First-principles data

Calculations on tetragonal Cu₂ScSi₂ in I4/mmm, tetragonal with GGA-PBEsol yield a resistivity ρ at 300 K of 9.8 μΩ·cm. With r²SCAN, we obtain for orthorhombic Pd₄Na₃As₄ in Pmmm, orthorhombic a V/N of 19.7 Å³/atom. With r²SCAN, we obtain for monoclinic TiNiCa₂O₆ in C2/m, monoclinic a density ρ of 4.48 g/cm^3, an energy above the convex hull of competing phases of 42 meV per atom and a crystal binding energy relative to isolated atoms of 5.70 eV/atom. Calculations on PaRuGa2 in Cmcm with GGA-PBE yield a formation energy per atom of -0.52 eV/atom. Calculations on BaAg2Sb2 in I4/mmm with r²SCAN yield a √⟨v_F²⟩ of 7.38 10⁵ m/s and an ωp,mid/ωp,min of 3.1. With r²SCAN, we obtain for La5Mg in P-3m1 a magnetization M of 0.00 μB/atom. Calculations on monoclinic GaCsSbBr₇ in Cm, monoclinic with G₀W₀@r²SCAN (with r²SCAN's spin-orbit coupling added) yield a calculated minimum direct band gap (G0W0+SOC) of 4.84 eV and a calculated energy difference between the lowest direct and fundamental quasiparticle gaps (G₀W₀ including spin–orbit coupling) of 0.38 eV. With r²SCAN+rVV10, we obtain for orthorhombic BaSe in Cmcm, orthorhombic a V/N of 33.4 Å³/atom. In the lab, BaSe (Fm-3m) shows a volume of 35.94 Å³/atom (diffraction). Calculations on LiF in R3m with r²SCAN, for one domain at 0 K yield a magnitude of d33 along [001] of 24.8 pC/N. With r²SCAN+rVV10, we obtain for Cs2SF6 in R3m a density ρ of 3.90 g/cm^3 and a crystal binding energy relative to isolated atoms of 3.40 eV/atom. Calculations on hexagonal AuY₃SiSe₇ in P6₃, hexagonal (temperature: 300) with Boltzmann equation in PET-MAD, on a structure that the potential relaxed and DFT didn't yield a fractional contribution of the wave-like channel to κph at T = 300 K from the BTE using a machine-learning potential (MLP) of 26 %, a 4-phonon scattering normalised by total scattering for heat-transporting modes at 300 K (phonon Boltzmann equation, MLFF) of 7 %, a MFP below which phonons contribute 50% of κ_lat at 300 K (ML potential, BTE) of 15.3 nm, a κph(300 K) along a from Boltzmann transport with a machine-learned force field of 0.81 W/m-K, a MLIP-based phonon thermal conductivity in the b direction at 300 K from Boltzmann transport theory of 0.81 W/m-K and a lattice thermal conductivity κL in the c direction at 300 K from the phonon BTE with a machine learning interatomic potential of 1.11 W/m-K. Calculations on tetragonal ThSbAs in P4/nmm, tetragonal with GGA-PBEsol yield a square-wire resistivity ρ (w = 8 nm, T = 300 K) of 38.7 μΩ·cm. With r²SCAN+rVV10, we obtain for orthorhombic InAgSiTe₄ in Cmcm, orthorhombic a V/N of 31.0 Å³/atom. Calculations on trigonal NbSc₂C₂ in P3m1, trigonal with r²SCAN+rVV10, from the Fermi surface yield a mean free-carrier plasma frequency ωpl of 2.72 eV. Calculations on tetragonal MoHfSi in P4/nmm, tetragonal with r²SCAN yield a bandwidth of hyperbolic dispersion of 0.00 eV, a metric chroma (C*) of 3, a CIE L* of 81, an a* value of 2, a color coordinate b* of 3 and a minimum plasma energy over polarizations of 3.69 eV. With r²SCAN, we obtain for Rh2FeIn in Fm-3m a formation energy per atom of -0.36 eV/atom. Calculations on trigonal SnGd₂Se₂I₄ in P3̄m1, trigonal with r²SCAN+rVV10 yield a density ρ of 5.52 g/cm^3, an energy above the convex hull of competing phases of 38 meV per atom and a crystal binding energy relative to isolated atoms of 4.00 eV/atom. Calculations on inverse perovskite TlCa₃N with r²SCAN yield a V/N of 23.8 Å³/atom. With an independent-particle absorption spectrum (r²SCAN+rVV10, shifted to HSE06's gap), we obtain for rhombohedral ZrIn₂Br₃Cl₃ in R3, rhombohedral a double refraction for 589 nm light of 0.091, a RI at 589 nm of 2.29 and a calculated energy of the absorption threshold above the fundamental gap of 0.18 eV. With r²SCAN, we obtain for orthorhombic NiSc₂B₂ in Cmmm, orthorhombic a magnetization M of 0.00 μB/atom. With HSE06+D3, we obtain for monoclinic Zn₂P₂S₆ in C2/m, monoclinic a calculated E_gap of 3.30 eV. Experiment gives it a band gap of 3.5 eV. Calculations on orthorhombic VTaH₃ in Cmme, orthorhombic (compare: mixture) with LDA yield a volume in the local-density approximation of 7.66 Å³/atom, an energy of formation ΔEf (DFT-LDA) of -0.296 eV/atom and a maximum local magnetic moment (LDA) of 0.00 μ_B. With GGA-PBEsol, we obtain for Sc2MoC2N in P63/mmc a resistivity ρ at 300 K of 135.0 μΩ·cm. Calculations on cubic CaLiN in F4̄3m, cubic with r²SCAN+rVV10 yield a magnetization M of 0.00 μB/atom.